Compound; Symmetry; System; measured; Method; Remark; Result
bare Pt(111); -; reaction pyridine → C5H4N* + H* (by C-H scission), 1.07 nm² cell; -; optB88-vdW//r²SCAN+rVV10; "not checked against measurements; its electronic state is in doubt"; final-state energy with products adsorbed, relative to reactants at infinite separation -1.62 eV
AlI3 adsorbed on Al-terminated θ-CuAl2(001) precovered with 15.7 Al per nm²; -; 1.46 nm² cell; -; rev-vdW-DF2; an adsorbed state may be short-lived; "shortest aluminum-aluminum bond from adsorbate to surface 2.58 Å; d_min(I–Al), adsorbate I to surface Al 2.82 Å; longest Al-I bond length in the adsorbate 2.72 Å"
gas-phase reaction BMe2(NHiPr) → BMe2 + NHiPr; -; -; -; a collision-limit estimate on PBE0-D3(BJ); not checked against measurements; "log10 of the upper-bound first-order rate constant (s⁻¹) in the high-pressure limit at 200 °C -38.0; log10 of the upper-bound first-order rate constant (s⁻¹) in the high-pressure limit at 300 °C -27.7; log10 of the upper-bound first-order rate constant (s⁻¹) in the high-pressure limit at 400 °C -20.5"
bare (100) face of TiN; -; "surface Ti atom (bonded to 5 N, and to I of the adsorbate; 0.1 Å below the adsorbate-free surface's top heavy atom) beside intact adsorbed EtI, coverage 0.86 per nm²"; -; RPBE ΔSCF on r²SCAN+rVV10 geometries; "its lab check passed, but had no case like this; its calibration, in a metal, may not carry over"; titanium 2p3/2 electron binding energy below the Fermi level after calibration against a single experimental peak 454.82 eV
gaseous SnCl2(NHMe); -; name: dichloro(methylamido)tin; -; ωB97M-V//ωB97X-D3(BJ); not checked against measurements; adiabatic electron affinity 3.36 eV
c-BAs; -; Cr atom occupying a B lattice site (Cr_{B}), charge +1, 2 unpaired electrons, no free-carrier scattering, 1e20 defects/cm³; -; r²SCAN + T-matrix and Boltzmann transport; "this method missed its lab check on dopants that give free carriers; leaves out scattering by the defect's spin or reorientation"; "200 K lattice thermal conductivity 166 W/(m K); 400 K lattice thermal conductivity 108 W/(m K); 600 K lattice thermal conductivity 86.5 W/(m K)"
bare ruthenium(0001); -; "RuO4 adsorbed on a full inhibitor layer of (dimethylamino)trimethylsilane (bound by SiMe3(NMe2) → SiC5H14N* + ½ H2; 1.9 per nm²), 1.57 nm² cell, gas at 10 Pa"; -; transition-state theory on optB88-vdW//r²SCAN+rVV10; "not checked against measurements; the inhibitors move aside, over an unknown barrier; with estimated vibrations"; log10 of the equilibrium site occupancy (fraction of sites) by the intact molecule at 250 °C, neglecting reactions 0.0
amorphous In-Ga-Zn oxide (In:Ga:Zn = 4:1:1); -; O atom (bonded to 4 In at 2.16 to 2.19 Å), defect-free, quenched sample 1; -; LAK on r²SCAN geometries; "such values missed their lab check; a learned potential made the glass"; C_Q(¹⁷O) -0.76 MHz
CH₃NH₂* dissociation to CH₃NH* + H* on the HfN(100) surface exposing both Hf and N; -; -; -; r²SCAN+rVV10//rev-vdW-DF2; "not checked against measurements; the program warned about an electronic state"; ΔE_rxn (species adsorbed separately) -0.63 eV
LaZn2Al2; I4/mmm; -; a = 4.292, c = 11.015 Å (diffraction); r²SCAN; -; "unit-cell parameter a 4.249 Å; c lattice constant 10.946 Å"
Si-doped monoclinic HfO₂ (P21/c) with 6.25% of cation sites doped and uncompensated O vacancies on 3.12% of O sites; -; stress-free, one quasi-random Hf30Si2O62 cell; -; PBEsol; not checked against measurements; "average clamped static dielectric constant 18.0; average high-frequency dielectric constant ε∞ 5.07; lowest eigenvalue of the clamped static dielectric tensor 15.7; intermediate principal value of the clamped static dielectric tensor 18.0; ε_max^S (static, largest principal value) 20.4"
Si-I; -; Al-vacancy complex (Al_{Si}–V_{Si}), in the lowest form on its migration path; -; r²SCAN; this method missed its lab check; "minimum principal component of the elastic dipole tensor for q = 0 (positive = expansive) -21.1 eV; middle principal value of the elastic dipole tensor Pij at q = 0 (positive = expands the crystal) -10.4 eV; highest principal component of the elastic dipole tensor, P_max (charge state 0, positive for expansion of the host) -4.6 eV"
isolated system of one neutral lithium atom and one neutral yttrium atom; -; lowest electronic state found; -; scalar-relativistic r²SCAN; -; "E(next) − E(lowest) for the electron configurations found at R = 1.4 Å 0.74 eV; E(next) − E(lowest) for the electron configurations found at R = 1.5 Å 0.69 eV; E(next) − E(lowest) for the electron configurations found at R = 1.6 Å 0.67 eV; E(next) − E(lowest) for the electron configurations found at R = 1.8 Å 0.67 eV; E(next) − E(lowest) for the electron configurations found at R = 2 Å 0.75 eV; E(next) − E(lowest) for the electron configurations found at R = 2.2 Å 0.65 eV"
LuIr₂; Fd3̄m, #227; r2SCAN structure; -; HSE06 + Boltzmann transport with a constant relaxation time; "the same calculation in r2SCAN missed its lab check on Hall coefficients for a constant mean free path; the mean Hall coefficient's sign depends on the scattering that is assumed"; initial slope dρ_H/dB of the ordinary Hall resistivity at 295 K (negative if electron-like) -2.77 ×10⁻¹⁰ m³/C
Zr₂Be₁₇; R3̄m, #166; r2SCAN structure; -; r²SCAN + Boltzmann transport with a constant mean free path; "this method missed its lab check; the bands' parts of the mean Hall coefficient nearly cancel, so unequal scattering could change even its sign"; "ordinary low-field Hall coefficient RH for B ∥ a at 295 K (negative for electrons) 1.05 ×10⁻¹⁰ m³/C; low-field ordinary Hall coefficient RH at 295 K for B ∥ c 0.935 ×10⁻¹⁰ m³/C; ordinary Hall coefficient R0 in the weak-field limit at 295 K, averaged over directions (negative for electron-like carriers) 1.01 ×10⁻¹⁰ m³/C"
a-InGaZnO₄ obtained at a quenching rate of 270 K ps⁻¹; -; "Ga atom (bonded to 4 O; 3.49 Å from the defect) at interstitial H (charge -1; as H on metal; nearest metals Zn at 1.7 Å, In at 1.8 Å, Zn at 2.9 Å, Ga at 3.2 Å and In at 3.4 Å)"; -; r²SCAN; "not checked against measurements; a learned potential made the glass; usually not the lowest form at this charge; includes a lasting rearrangement of the glass; without the cell's charged background, about 0.2 eV higher per unit of positive charge; with the core hole its sign may differ"; "initial-state Ga 1s core-level shift (CLS) from the mean Ga binding energy in the defect-free film -0.14 eV; initial-state ΔBE(Ga 1s) vs. the same atom without the defect 0.35 eV"